Computed values

With r2SCAN, we obtain for orthorhombic GaLiSTe [I2<sub>1</sub>2<sub>1</sub>2<sub>1</sub>, orthorhombic] a softest optical mode frequency at q = 0 (negative if unstable) of 74.75 1/cm.
With PBEsol, we obtain for cristobalite-type GeO<sub>2</sub> [P4<sub>1</sub>2<sub>1</sub>2, tetragonal] ((100) biaxial strain, ε<sub>∥</sub> = -1.5%, ε<sub>⊥</sub> = 0) a softest optical mode frequency at q = 0 (negative if unstable) of 71.36 1/cm, a ⟨ε<sub>∞</sub>⟩ of 3.041 and a long-wavelength refractive index n<sub>∞</sub> averaged over polarisation directions of 1.744. When unstrained GeO2 (P42/mnm) is measured, the electronic permittivity is 4.1 (in the basal plane). When unstrained GeO2 (amorphous) is measured, the refractive index is 1.603 (at 656 nm).
With SevenNet-0 (machine-learned potential), we obtain for ScNaTe2 [R3m] a softest optical mode frequency at q = 0 (negative if unstable) of 60.67 1/cm.
Calculations on tetragonal Au<sub>3</sub>MoZn<sub>2</sub> [P4/mmm, tetragonal] with PET-OMat-S (machine-learned potential) yield a softest optical mode frequency at q = 0 (negative if unstable) of 39.79 1/cm.
With r2SCAN, we obtain for trigonal Be<sub>5</sub>CdTe<sub>6</sub> [P31m, trigonal] a softest optical mode frequency at q = 0 (negative if unstable) of 56.71 1/cm, a ⟨ε<sub>∞</sub>⟩ of 7.009, a long-wavelength refractive index n<sub>∞</sub> averaged over polarisation directions of 2.647 and a double refraction (n<sub>e</sub> − n<sub>o</sub>) of 0.021.
With PBEsol, we obtain for tetragonal Br<sub>2</sub>Cl<sub>4</sub>Rb<sub>2</sub>Ti [I4/mmm, tetragonal] a softest optical mode frequency at q = 0 (negative if unstable) of 19.60 1/cm, a ⟨ε<sub>∞</sub>⟩ of 3.698 and a long-wavelength refractive index n<sub>∞</sub> averaged over polarisation directions of 1.923.
Calculations on trigonal NbVW [P-3m1, trigonal] (shear strain of +1.8% between the [0001] and [1-100] directions) with r2SCAN yield a softest optical mode frequency at q = 0 (negative if unstable) of 134.1 1/cm.
Calculations on CaMoO4 [P4/nbm] with PBEsol yield a softest optical mode frequency at q = 0 (negative if unstable) of 64.37 1/cm.
With PET-OMat-S (machine-learned potential), we obtain for rhombohedral Pt<sub>3</sub>SiY<sub>2</sub> [R-3m, rhombohedral] a softest optical mode frequency at q = 0 (negative if unstable) of 56.03 1/cm.
Calculations on orthorhombic Ag<sub>2</sub>GeSTe<sub>2</sub> [Cmc2<sub>1</sub>, orthorhombic] with GAM yield a softest optical mode frequency at q = 0 (negative if unstable) of 19.80 1/cm.
Calculations on rhombohedral O<sub>3</sub>SiSn [R-3, rhombohedral] with PBEsol yield a softest optical mode frequency at q = 0 (negative if unstable) of 119.2 1/cm, a ⟨ε<sub>∞</sub>⟩ of 4.611, an orientation-averaged phonon thermal conductivity at room temperature of 18.11 W/m-K, a κ<sub>L</sub> perpendicular to c at room temperature of 24.84 W/m-K, a c-axis lattice thermal conductivity at room temperature of 4.657 W/m-K and an average κ<sub>L</sub> at room temperature (isotopically pure) of 18.69 W/m-K.
Calculations on Fe5Ni [P4/mmm] (-3% uniaxial strain along [001]) with PBEsol (remark: not the ground state) yield a softest optical mode frequency at q = 0 (negative if unstable) of 81.61 1/cm.
With SevenNet-l3i5 (machine-learned potential), we obtain for SnGe [Imm2] a softest optical mode frequency at q = 0 (negative if unstable) of 44.94 1/cm.
Calculations on rhombohedral BaPtSn<sub>2</sub> [R-3m, rhombohedral] with GAM yield a softest optical mode frequency at q = 0 (negative if unstable) of 48.23 1/cm.
With GFN1-xTB (tight binding), we obtain for orthorhombic CGeSi [Imm2, orthorhombic] (uniaxial strain ∥ [100]: -3%) a softest optical mode frequency at q = 0 (negative if unstable) of 91.52 1/cm.
With PBEsol, we obtain for SnSi7 [R3] (remark: metallic, and in good metals electrons carry most of the heat; the lattice part leaves out scattering by electrons, so may be too high) a softest optical mode frequency at q = 0 (negative if unstable) of 83.51 1/cm, an orientation-averaged phonon thermal conductivity at room temperature of 6.507 W/m-K, a κ<sub>L</sub> perpendicular to c at room temperature of 5.359 W/m-K, a c-axis lattice thermal conductivity at room temperature of 8.801 W/m-K and an average κ<sub>L</sub> at room temperature (isotopically pure) of 6.624 W/m-K.